DFT results

| Compound | Symmetry | System | Method | Result | experiment |
|---|---|---|---|---|---|
| MnFe | P4/mmm | -4.5% biaxial strain in the (100) plane, other dimensions held | PET-OMat-S (machine-learned potential) | minimum optical phonon frequency ω_min at the Γ point (imaginary modes negative) 210.8 1/cm | - |
| GaN | P63/mmc | - | rev-vdW-DF2 | CBM effective mass 0.20 m_0 | GaN (P63mc): electron mass = 0.22 m_e (300 K, experimental literature value) |